| Formula | Space group | Theory | Remark | Volume [Å³ per atom] | experiment |
|---|---|---|---|---|---|
| HfTi3O8 | I-42m, tetragonal | PET-OMAD-S (machine-learned potential) | - | 10.0 | - |
| Mo2GeSi3 | Amm2, orthorhombic | PBEsol | - | 13.6 | - |
| Ir2Co3 | Immm, orthorhombic | PBE | - | 12.5 | - |
| Mg2ZnO3 | Cmc21, orthorhombic | MACE-MPA-0 (machine-learned potential) | - | 12.2 | - |
| HfSiS | P4/nmm | PET-OMat-S+D3(BJ) (machine-learned potential) | - | 16.2 | volume = 16.52 Å³/atom (diffraction) |
| In2SbAs | P-4m2 | WC | - | 31.9 | - |
| Hf3CN2 | P21/m, monoclinic | PET-OMat-S (machine-learned potential) | - | 12.0 | - |
| TaW | Cmmm, orthorhombic | MACE-MPA-0 (machine-learned potential) | - | 17.0 | - |
| Mg2SnZn3S3Se3 | P31m, trigonal | PBE | - | 24.7 | - |
| ThPd | Pnma, orthorhombic | r2SCAN | - | 24.4 | volume = 24.25 Å³/atom (diffraction) |
| Li3AgCl4 | R-3m, rhombohedral | PBE | - | 18.5 | - |
| face-centered cubic elemental rhodium | - | SevenNet-l3i5 (machine-learned potential) | - | 14.2 | volume = 13.75 Å³/atom (diffraction) |
| Sr2PbTiO6 | I4/m, tetragonal | PBEsol | - | 13.1 | - |
| bcc wolfram | - | r2SCAN | - | 15.9 | volume = 15.85 Å³/atom (diffraction) |
| Nb2VB3 | I4/mmm | LDA | - | 11.1 | - |
| Y2Sc3N5 | C2/m | PET-MAD-S 1.6 (machine-learned potential) | - | 12.7 | - |
| α-elemental tin | - | GFN1-xTB (tight binding) | - | 34.4 | volume = 34.19 Å³/atom (diffraction) |
| CaPb | P4/mmm, tetragonal | PET-OMAD-S (machine-learned potential) | - | 28.6 | - |
| Hf3Mo2WN6 | P-62m, hexagonal | MACE-MPA-0 (machine-learned potential) | doubtful: it relaxed to a cell whose proportions differ from the given one's by over 8% | 10.8 | - |
| InGaAlP3 | Cm, monoclinic | PBE | - | 22.5 | - |
| SnSi3SSe7 | P1, triclinic | PET-MAD-S 1.6 (machine-learned potential) | - | 27.1 | - |
| Pb4SeS3 | Pm-3m, cubic | PBEsol | - | 27.7 | - |
| W3Au5 | Im-3m, cubic | r2SCAN | - | 16.8 | - |
| V2CN | P4/mmm | PBE | - | 8.9 | - |